formula & space group & measured & method & average volume per atom [Å³ per atom] \\
\hline
magnesium zinc oxide (MgZnO2) & C2/m, #12 & - & MACE-MPA-0 (machine-learned potential) & 9.9 \\
Pb3P2O8 & C2, #5 & Pb3P2O8 (C2/c): volume = 13.72 Å³/atom (diffraction) & PET-OMat-S (machine-learned potential) & 15.3 \\